Ca₂Y₆Ga₃Si (I4mm, #107); HSE06; volume 27.7 Å³ per atom
Ag5Ge (C2/m); HISS; volume 17.6 Å³ per atom
Sr₃Bi₂Se₆ (R3̄m, #166), uniaxially strained by -0.5% along [11̄00]; r²SCAN+D3(BJ)-ATM; volume 29.8 Å³ per atom
BaPd₂P₄ (I4/mmm, #139); MACE-MPA-0 (machine-learned potential); volume 20.7 Å³ per atom
ordered Ge₀.₂₅Si₀.₇₅ (Pmmn, #59); AM05; volume 20.7 Å³ per atom
YSc₃In₂N₆ (P3m1, #156); SOGGA; volume 12.1 Å³ per atom
TiMo₂N (P4/nmm, #129); SCAN; volume 12.7 Å³ per atom
Ti₃Fe (Immm, #71); HSE06; volume 14.8 Å³ per atom
ZnTe (P42/mnm); LDA+U+SOC; volume 28.6 Å³ per atom [lab value: ZnTe (F-43m): volume = 28.22 Å³/atom (diffraction)]
Sr₂GeO₄ (P2₁/m, #11); rigid-ion Morse (force field); volume 16.8 Å³ per atom
Ga₄AlAs₂Sb₃ (Imm2, #44); HSE06; volume 26.5 Å³ per atom
Ta2ZnAl (Amm2); PBEsol; volume 16.0 Å³ per atom